Calculated properties

Compound  Symmetry  System  Theory  Result  experiment
SiOTe  R-3  -  PBE  volume 30 Å³ per atom  -
TlCaF3  No. 161  -  HSE06  net magnetic moment 0.0 μB per atom  -
V2Tc2O9  Immm  -  r²SCAN+U  formation energy -2.0 eV per atom  -
Gd2O3  No. 62  -  r²SCAN  volume 13 Å³ per atom  Gd2O3 (Ia-3): volume = 15.70 Å³/atom (diffraction)
Lu2HfSe4S  No. 12  -  HSE06  calculated least direct gap 1.84 eV  -
Ti2MoIr3Ga3  No. 193  -  PBE  shear modulus 43.6 GPa; Young's modulus 122 GPa  -
Mn3FeSi6  No. 3  -  r²SCAN  largest atomic moment 2.25 μB; magnetisation 0.02 T; size of the spin polarisation at Fermi level 7 %; lead of parallel spins over the best other order -5 meV per magnetic atom  -
Zr2Cu8Be9  No. 166  -  PBE  density 6.07 g/cm³; energy above competing phases -6 meV/atom; cohesive energy 4.09 eV/atom; states at Fermi level 0.32 per eV per atom  -
Co8H  No. 164  -  r²SCAN  net magnetic moment 1.6 μB per atom  -
Sr2NbMoO6  No. 14  -  r²SCAN+U  net magnetic moment 0.0 μB per atom  -
TiBe13  No. 226  -  r²SCAN+rVV10  volume 9 Å³ per atom  -
wurtzite MgTe  -  -  the RPA on the volume (on PBEsol's orbitals)  volume by the RPA 33.40 Å³ per atom  volume = 32.42 Å³/atom (diffraction)
Na2Al2O(BO3)2  No. 8  -  r²SCAN+rVV10  formation energy -2.8 eV per atom  -
LiTiNS  Pmmn  -  r²SCAN+rVV10  net magnetic moment 0.0 μB per atom  -
La2YbO4  No. 227  -  r²SCAN  formation energy -3.4 eV per atom  -
LaIn3  No. 194  -  PBE  density 7.29 g/cm³; energy above competing phases 5 meV/atom; cohesive energy 3.27 eV/atom; states at Fermi level 0.43 per eV per atom  -
Li2VH4  No. 55  -  r²SCAN  formation energy -0.4 eV per atom  -
HgGa2GeP4  I-42m  -  r²SCAN  density 5.24 g/cm³; cohesive energy 3.20 eV/atom  -
Mg2Zr7Pt  P4/mmm  -  r²SCAN  formation energy -0.1 eV per atom  -
Ca4Pb3Te2I10  No. 164  -  r²SCAN+rVV10  formation energy -1.4 eV per atom  -
Fe2AlB2 MAB phase  -  -  r²SCAN  formation energy -0.3 eV per atom  -
VCoB  No. 62  -  r²SCAN  shear modulus 160 GPa; Young's modulus 404 GPa  -
NbReOs2  No. 123  -  r²SCAN  density 18.13 g/cm³; cohesive energy 7.59 eV/atom; states at Fermi level 1.02 per eV per atom  -
HgMnF6  No. 148  -  r²SCAN+U  density 5.78 g/cm³  -
Rb2TaOF5  No. 79  -  r²SCAN+rVV10  calculated least direct gap 5.89 eV  -
CaNiSn  No. 109  -  r²SCAN  formation energy -0.4 eV per atom  -
CuCrO4  No. 63  -  r²SCAN+U  density 4.28 g/cm³  -
Co2Ni3Be  No. 123  double counting: fixed, kelvin: 600  PBEsol+DMFT at 600 K with a fixed double counting, paramagnetic  paramagnet's gap by DMFT 0.0 eV; mass enhancement by DMFT 2.4; electronic heat capacity coefficient γ by DMFT, per formula unit 99.4 mJ/(mol K²); paramagnet's largest lasting local moment along one axis by DMFT 1.1 μB; largest instantaneous local moment along one axis by DMFT 1.70 μB  -
MnFeSi  No. 62  no spin  r²SCAN  volume 11 Å³ per atom  -
VRuIrZn  P4/nmm  -  r²SCAN  shear modulus 123 GPa; Young's modulus 318 GPa  -
Ti5B4S3  No. 187  -  PBE  bulk modulus 188 GPa  -
LaMoRu4Ge3  No. 107  -  r²SCAN  volume 17 Å³ per atom  -